Computed values

tetragonal Mg2InGa intermetallic (P4/mmm) by HSEsol (remark: doubtful: differences from other cells or methods may come from unequal k-meshes, smearings or other settings) → density of states within about 0.4 eV of the Fermi energy 0.298 states/eV per atom
monoclinic In4GaAs4Sb (Cm), (010) slab, 4.3 Å thick layer by LDA → conduction band minimum below the vacuum level 3.7 eV
orthorhombic Na3BrI2 (Immm), neutral I_Br center, 30-atom supercell by r2SCAN → average nearest-neighbor outward relaxation at the defect site 0.125 Å, greatest distance moved by any host atom 0.127 Å
tetragonal Co4AgAl5 intermetallic (P4/mmm), (110) slab, 4.0 Å thick layer by r²SCAN+rVV10 → surface energy γ 2.4 J/m²
tetragonal Ba2Rh intermetallic (P4_2/mnm), (110) slab, 10.1 Å thick layer by HSE06 (remark: doubtful: it includes the strain energy of another functional's geometry) → surface energy γ 0.3 J/m²
monoclinic IrSbAs (P2_1/c), (100) slab, 11.6 Å thick layer by r²SCAN+D3(BJ)-ATM (remark: doubtful: the gap is so narrow that the bands may be crossed or inverted) → theoretical E_gap 0.1 eV; vs experiment: bulk IrSbAs (phase not stated): band gap = 0.4 eV (ceramic, thermal gap, approximate, from data up to 800 K, resistivity vs temperature)
orthorhombic aluminum selenide Al2Se3 (Imm2), (110) slab, 14.5 Å thick layer by BLYP (remark: doubtful: it includes the strain energy of another functional's geometry) → surface energy γ 0.2 J/m²
monoclinic Mn3FeB3C (Pm) by r2SCAN → cell volume per atom 8 Å^3/atom
orthorhombic Zr6Co6Li2Ni intermetallic (Immm) by SOGGA → density of states within about 0.4 eV of the Fermi energy 0.906 states/eV per atom
ε-In2S3, (10-10) slab, 7.6 Å thick layer by r²SCAN+D4 → surface energy γ 0.4 J/m²
hexagonal calcium iridium oxide Ca5Ir3O12 (P-62m), Li_Ca center (6-fold site), site fraction 1/10 by BLYP → density of states within about 0.4 eV of the Fermi energy 0.597 states/eV per atom
orthorhombic silver iron fluoride AgFeF4 (Cmcm), Mn_Fe center, site fraction 1/6 by r2SCAN (remark: not the ground state; doubtful) → theoretical maximum bandgap in the neighbourhood of the Fermi energy 0.628 eV, theoretical ε(lowest unoccupied) − ε(highest occupied) 0.628 eV
orthorhombic rubidium potassium carbide RbKC2 (Pnma), (010) slab, 11.4 Å thick layer by HSE06 → ionisation energy 4.3 eV
GaAl5P2As4 (P3m1), neutral Al vacancy (site 2 of 5), 48-atom cell by PBEsol+SOC (remark: doubtful: the moment doesn't fit the electron count, so bands are partly filled on this k-mesh) → cell spin magnetic moment 1.214 Bohr magnetons, maximum atom-resolved spin moment 0.223 Bohr magnetons, maximum absolute site-resolved orbital moment m_orb 0.001 Bohr magnetons
Mg2Zr2Zn, (001) film, about 10 Å thick (on the ordered crystal's own axes), with Hg for the outermost Mg by HISS+SOC → E_vac − EF 4.0 eV
tetragonal Fe7PtNi6 intermetallic (P4/mmm), Co_Fe center (site 1 of 4), Co doping level: 14.3% by PBEsol+DMFT → largest long-lived d-shell local moment in the paramagnetic state 2.270 Bohr magnetons, largest instantaneous d-shell magnetic moment 2.622 Bohr magnetons
orthorhombic indium gallium phosphide In3Ga2P5 (Imm2) by r²SCAN+D3(BJ)-ATM → reciprocal of the direction-averaged inverse hole effective mass 0.210 m_e
WAlO4 (C2/m), Co substituting for Al, 1 in 8 by r2SCAN (remark: doubtful: the cells may differ in a second way, such as a distortion that only some of them made, so their differences needn't come from the stated change) → cell length a 9.149 Å, b-axis lattice constant 5.695 Å, c-axis lattice parameter 4.575 Å, average of the 6 shortest interatomic distances from the doping site 1.883 Å, relative change in volume per atom 0.258 %
orthorhombic potassium tin hydride KSnH (Ama2), (100) slab, 9.3 Å thick layer by sX-LDA → theoretical E_gap 0.4 eV
Zr2TiSnO8 (C222) by rigid-ion Morse (force field) → bulk elastic modulus 188 GPa
rhombohedral Cr4SbSe8 (R-3m) by r2SCAN → density of states within about 0.4 eV of the Fermi energy 0.376 states/eV per atom, spin polarization near EF 72.82 %, maximum atom-resolved spin moment 3.234 Bohr magnetons
HfV3In2C2 (P3m1), (11-20) surface, 7.6 Å film by PBEsol → surface energy γ 2.3 J/m²
tetragonal yttrium iron germanide YFe2Ge2 (I4/mmm), As_Ge center, As doping level: 10% by PBEsol → cell length a 3.961 Å, c-axis lattice parameter 9.843 Å, average of the 5 shortest interatomic distances from the doping site 2.341 Å, relative change in volume per atom -0.164 %
orthorhombic Sr2Sc2CuAgTe6 (Amm2) by HSE06 → average distance d_avg from Ag to the 4 nearest atoms 2.754 Å
tetragonal Ni3CuAl2 intermetallic (P4/mmm), (110) slab, 8.2 Å thick layer by PBEsol → E_vac − EF 4.8 eV
half-Heusler LiZnAs (F-43m), (110) surface, 8.3 Å film by PBEsol → theoretical direct band gap 0.947 eV; vs experiment: bulk LiZnAs (F-43m): band gap = 1.51 eV (300 K, optical absorption edge)
cubic MnIr3 intermetallic (Pm-3m), (111) slab, 8.7 Å thick layer by r²SCAN+rVV10 → E_vac − EF 5.2 eV
hexagonal FePt2 intermetallic (P6_3/mmc) by MEAM (force field) → cell volume per atom 14 Å^3/atom
orthorhombic Ce2U2B3C5 (Pmm2) by MS-B86bl → density of states within about 0.4 eV of the Fermi energy 0.831 states/eV per atom
Co8Al3B (P422) by r2SCAN → density of states within about 0.4 eV of the Fermi energy 0.734 states/eV per atom, spin polarization near EF -66.74 %, maximum atom-resolved spin moment 1.548 Bohr magnetons, formation energy referenced to the I4/mcm phases of Co2B and Co2Al 46.37 meV/atom
Hf2TiGeO8 (P2), neutral Ge-on-Hf antisite (site 2 of 2), 36-atom cell by vdW-DF-C09 → theoretical maximum bandgap in the neighbourhood of the Fermi energy 2.958 eV, theoretical ε(lowest unoccupied) − ε(highest occupied) 2.958 eV
monoclinic aluminum tantalum sulfide AlTaS4 (P2/m) by OFR2 (remark: doubtful: the gap is so narrow that the bands may be crossed or inverted) → theoretical E_gap 0.0 eV